When Mo3NbS8 (No. 187) (under biaxial strain of +3% in the (0001) plane) is calculated with GFN1-xTB (tight binding) (remark: doubtful: it relaxed to a cell whose proportions differ from the given one's by over 8%), the theoretical energy band gap is 0.0 eV.
When 2H-WSSe is calculated with PBE+D3(BJ), the theoretical density is 8.808 g/cm^3, the mean NN distance is 2.452 Å, the lattice parameter along the a axis is 3.214 Å, the c-axis lattice parameter is 12.43 Å and the mean bond length between the W site and its 6 nearest neighbours is 2.471 Å.
We ran MACE-MPA-0 (machine-learned potential) on Fe2CoPt (Amm2) and found that its formation energy from the elements is -0.1 eV per atom.
We ran PBE on L10 NiFe (P4/mmm) (+3% biaxial strain in the (110) plane) and found that its density of states within about 0.2 eV of the Fermi energy is 0.641 states/eV per atom, its Fermi velocity averaged over the Fermi surface is 4.521 10⁵ m/s, its spin polarisation of the electronic states near the Fermi level is -30.73 % and its maximum spin magnetic moment on a single atom is 2.583 μ_B. In experiments on unstrained NiFe (alloy, Fm-3m), the ordered moment is 2.6 μB (for Fe, neutron diffuse scattering).
We ran PBE on orthorhombic ZnGeN2 (Pna21) and found that its formation energy from the elements is -0.2 eV per atom.
We ran PBEsol on Se (Pm-3m) and found that its density of states within about 0.2 eV of the Fermi energy is 0.473 states/eV per atom and its Fermi velocity averaged over the Fermi surface is 16.54 10⁵ m/s.
When LiNbO3-type SnMnO3 is calculated with PBEsol (remark: doubtful), the density of states within about 0.2 eV of the Fermi energy is 0.085 states/eV per atom.
We ran MACE-MPA-0 (machine-learned potential) on Ni2TeO6 (No. 136) and found that its lowest Γ-point phonon frequency excluding acoustic modes (imaginary reported as negative) is 106.5 cm^-1.
When ordered GaSe0.625S0.375 (No. 156) (under biaxial strain of +1% in the (0001) plane) is calculated with r2SCAN+D3(BJ), the mean atomic volume is 24 Å3/atom.
We ran HSEsol on TiSnSr2O6 (No. 87) and found that its theoretical smallest direct gap is 4.685 eV.
We ran PBEsol on tetragonal BaTiO3 (P4mm) and found that its lattice parameter along the a axis is 3.959 Å, its c-axis lattice parameter is 4.037 Å, its theoretical density is 6.119 g/cm^3, its mean NN distance is 2.089 Å, its shortest Ba–X distance (X in the first shell) is 2.776 Å and its longest Ba bond length in the first coordination shell is 2.879 Å. As measured, it has a = 3.99, c = 4.03 Å (tetragonal perovskite, 298 K, diffraction) and a density of 5.9988 g/cm³ (tetragonal, single crystal, 298 K).
When W2C (No. 162) (under biaxial strain of +2.4% in the (10-10) plane) is calculated with LAK, the mean atomic volume is 13 Å3/atom.
When Zn3SeTe2 (C2221) is calculated with Stillinger-Weber (force field), the mean atomic volume is 26 Å3/atom.
We ran r²SCAN on Mo2WTaP4 (No. 25) and found that its lattice parameter along the a axis is 3.212 Å, its unit-cell parameter b is 3.254 Å, its c-axis lattice parameter is 11.32 Å, its theoretical density is 9.554 g/cm^3 and its mean NN distance is 2.467 Å.
When γ-CoV2O6 (P-1) is calculated with r²SCAN, the maximum spin magnetic moment on a single atom is 2.660 μ_B. In experiments on CoV2O6 (C2/m), the ordered moment is 4.77 μB (for Co, including a large orbital part, at 4 K, by neutron diffraction, on a powder).
When ScCsBr2Cl (No. 123) is calculated with RPBE, the mean atomic volume is 34 Å3/atom.